According to HSE06, Ta_Lu in zircon LuO4V (1 in 6) has a calculated widest gap near the Fermi level of 1.958 eV, a calculated gap between filled and empty levels of 1.826 eV, a net spin moment of the cell of 2 μB and a largest spin moment on one atom of 0.677 μB. When undoped LuO4V (I41/amd) is measured, the band gap is 3.79 eV (normal-incidence reflectance maximum). According to SevenNet-l3i5 (machine-learned potential), Co_Ir in InIrY4 in F-43m, #216 (1 in 4) has a substitution energy of 1.64 eV. According to PBEsol, K2Sn3Te5 in C2/m (remark: without LO-TO splitting) has a highest zone-center phonon frequency of 159 cm-1. At the r2SCAN level, V_As⁰ (4-fold site) in As3Cd2KMg2 in R-3m, #166 (32-atom cell, from the pure elements) shows a formation energy of 2.55 eV. At the PBEsol level, a (1 1 0) slab of Mo8Nb in I4/mmm, #139 (13.3 Å film) shows a density of states within about 0.2 eV of the Fermi level of 0.745 states/eV per atom. According to r2SCAN, F6GeSr in R-3m, #166 has a mean electron effective mass of 0.60 m_e. According to HISS+SOC, a (11-20) slab of Sb2SeY3 in P-3m1, #164 (6.4 Å film) has a density of states within about 0.2 eV of the Fermi level of 0.345 states/eV per atom. According to r2SCAN, a (1 0 0) slab of Sb2Zn3 in P-1, #2 (8.4 Å film) has an ionization energy of 4.58 eV. According to r2SCAN+D3(BJ)+SOC, a (0 0 1) slab of Mo6Ta5Zr in Immm, #71 (6.8 Å film) (remark: doubtful: it includes the strain energy of another functional's geometry) has a surface energy of 3.42 J/m2. According to r2SCAN+SOC, In3Te4Y in R-3m, #166 has a density of states within about 0.4 eV of the Fermi level of 0.278 states/eV per atom. At the HSE06 level, a free-standing 2D crystal of Ga3SSeTe shows a calculated widest gap near the Fermi level of 2.245 eV and a calculated gap between filled and empty levels of 2.245 eV. According to PBEsol, V_Rh⁰ in NbRhSi in Pnma, #62 (24-atom cell) has a density of states within about 0.4 eV of the Fermi level of 0.496 states/eV per atom. At the PBEsol level, PtSeTe in P21/m, #11 shows a volume of 22.1 Å³/atom. At the MS0 level, a (1 0 0) slab of CoGeZr in P4/nmm, #129 (5.7 Å film) (remark: doubtful: it includes the strain energy of another functional's geometry) shows a surface energy of 2.30 J/m2. At the optPBE-vdW level, Si substituting for As (next to 3 Hf and 3 Mn) in MnHfAs2 in P-3m1 (1 in 16) shows a density of states within about 0.4 eV of the Fermi level of 0.462 states/eV per atom, a spin polarisation near the Fermi level of -12.48 % and a largest spin moment on one atom of 3.633 μB. According to r2SCAN+rVV10, a (0 1 0) slab of MnPt2Zn8 in Immm, #71 (10.5 Å film) (remark: not the ground state) has a density of states within about 0.2 eV of the Fermi level of 0.328 states/eV per atom and a largest spin moment on one atom of 4.091 μB. At the r2SCAN level, a (1 1 0) slab of B2 TcV (6.3 Å film) shows a surface energy of 3.27 J/m2. According to TPSS, Fe_Ge (3-fold site) in Ge2N4Zr in R3m, #160 (1 in 8) has a net spin moment of the cell of 3.999 μB and a largest spin moment on one atom of 3.140 μB. According to SevenNet-0 (machine-learned potential), La5NO2Se4 in C2/m, #12 has a bulk modulus of 64 GPa. According to AM05, Pd3AgCuAu3In4 in P3m1 has a calculated band gap of 0.00 eV. According to PBEsol, a (0 1 0) slab of β-CO2Rb (11.3 Å film) has a surface energy of 1.41 J/m2. According to optPBE-vdW, Cl6IrLi2 in R-3, #148 has a volume of 21.4 Å³/atom. At the HSE06 level, a (1 1 0) slab of ordered W0.5Mo0.5Ge2 in P4/mmm, #123 (11.7 Å film) shows a density of states within about 0.2 eV of the Fermi level of 0.433 states/eV per atom. According to PBEsol, a (11-20) slab of ordered Rb0.5K2.5P in P3m1, #156 (11.3 Å film) has a surface energy of 0.25 J/m2.